We ran GFN1-xTB (tight binding) on In4SbAs3 [Pmm2] and found that its mean atomic volume is 29.6 Å³ per atom.
When an isolated sheet of InAsSTe2 is calculated with DFT (LDA), the calculated bandgap is 0.00 eV.
When K3Ta2NbO9 [P4/mmm, #123] (strained +4.5% in shear between [100] and [001]) is calculated with DFT-PBEsol, the mean NN distance is 2.144 Å, the shortest Ta–neighbor distance in the first coordination shell is 1.992 Å and the longest Ta–neighbour distance in the first coordination sphere is 1.994 Å.
We ran SCAN on CoPt2Fe [R-3m, #166] and found that its density of states N(E) averaged over approximately EF ± 0.2 eV is 0.817 states/eV per atom, its avg. Fermi velocity vF is 4.108 10⁵ m/s, its spin polarisation near the Fermi level is -59.83 % and its largest on-site spin moment is 3.077 Bohr magnetons.
When ordered Hg3P0.5Sb0.5 [P-6m2, #187] is calculated with PBE+D3(BJ), the heat of formation is 0.28 eV per atom.
We ran DFT-PBEsol on Sc4AlInN6 [C2/m, #12] and found that its length of lattice vector a is 5.467 Å, its lattice parameter b is 9.368 Å, its cell parameter along the c axis is 5.459 Å, its density ρ is 5.113 g/cm3, its mean NN distance is 2.162 Å and its β (conventional cell) is 109.6 degrees.
We ran TPSS on tungsten triselenide [Pm-3m, #221] and found that its heat of formation is 0.25 eV per atom.
We ran Vashishta (force field) on orthorhombic tridymite (silicon(IV) oxide) [C2221, #20] (biaxial ε∥ = +1.5%, (001) plane) and found that its ΔE vs. the undeformed cell is 1.298 meV/atom and its average of the two in-plane principal stresses (tension taken as positive) is 0.942 GPa.
We ran DFT-PBE on ordered In0.5Ga0.5AlO3 [R3, #146] and found that its length of lattice vector a is 5.054 Å, its cell parameter along the c axis is 13.74 Å, its density ρ is 5.484 g/cm3, its mean NN distance is 1.929 Å, its shortest Ga–neighbor distance in the first coordination shell is 1.951 Å and its longest Ga–neighbour distance in the first coordination sphere is 2.174 Å.
We ran DFT-PBEsol on Ag5PS4Cl2 [Amm2, #38] (strained +1.12% in shear between [001] and [100]) and found that its minimum optical phonon frequency ω_min at the Γ point (imaginary modes negative) is 22.15 cm-1, its orientationally averaged electronic relative permittivity εr,∞ is 7.000 and its polarization-averaged long-wavelength refractive index is 2.646.
When ordered PtS0.25SeTe0.75 [Cm, #8] (biaxial ε∥ = +2.4%, (001) plane) is calculated with r2SCAN+D3(BJ), the length of lattice vector a is 22.54 Å, the lattice parameter b is 3.922 Å, the cell parameter along the c axis is 6.523 Å, the density ρ is 9.062 g/cm3, the mean NN distance is 2.539 Å and the shortest Pt–neighbor distance in the first coordination shell is 2.432 Å.
When Zn7S4Se3 [R3m] is calculated with Stillinger-Weber (force field), the elastic stiffness c44 is 29.41 GPa, the ν_VRH is 0.334, the longitudinal wave velocity of the polycrystalline aggregate is 5.207 km/s, the aggregate shear-wave velocity VS is 2.600 km/s and the Debye temperature from elastic constants is 314.1 K.
As measured, LiPdAl2 (Fm-3m) at ambient pressure has a volume of 13.81 Å³/atom (diffraction). When LiPdAl2 [Fm-3m, #225] (P = 5 GPa) is calculated with PET-MAD-S 1.6 (machine-learned potential), the mean atomic volume is 13.3 Å³ per atom.
We ran PET-OMat-S (machine-learned potential) on Al3PAsSb [Imm2, #44] and found that its Debye temperature from elastic constants is 363.9 K.
When Nb2O5 (α) is measured, the electron mass is 4 m_e (oxygen-deficient, n-type, Seebeck effect). When B-diniobium pentoxide is calculated with DFT-PBE, the average electron effective mass is 1.23 m0.
When Ru5Pt3 [P-6m2, #187] (biaxial ε∥ = +1%, (0001) plane) is calculated with DFT-r2SCAN, the length of lattice vector a is 2.753 Å, the cell parameter along the c axis is 17.59 Å, the density ρ is 15.68 g/cm3, the mean NN distance is 2.658 Å, the shortest Ru–neighbor distance in the first coordination shell is 2.595 Å and the longest Ru–neighbour distance in the first coordination sphere is 2.753 Å.
We ran rev-vdW-DF2 on TiZrS2Se2 [P3m1] and found that its mean atomic volume is 22.3 Å³ per atom.
When W4Mo3 [Fmmm, #69] (biaxial ε∥ = +0.5%, (001) plane) is calculated with EAM (force field), the mean atomic volume is 15.9 Å³ per atom.
We ran PBE+U on EuReC4 [Pbam] and found that its heat of formation is 0.54 eV per atom.
We ran GW (G0W0@PBE) on monoclinic zinc tungsten oxide and found that its calculated bandgap is 4.34 eV.
When ordered Ba0.5Sr0.5TiO3 [I4mm, #107] (biaxial ε∥ = +2.4%, (001) plane) is calculated with DFT-PBEsol (remark: doubtful), the hole effective mass (harmonic mean over directions) is 1.159 m0.
When ordered Ga0.75Al0.25As0.75Sb0.25 [Cm, #8] is calculated with DFT-PBEsol, the mean atomic volume is 24.2 Å³ per atom.
We ran WC on TiMoSi4 [Amm2, #38] and found that its density of states N(E) averaged over approximately EF ± 0.2 eV is 0.615 states/eV per atom.
When BiSbS3 [R3m] is calculated with PBE0@PBE, the calculated bandgap is 1.32 eV.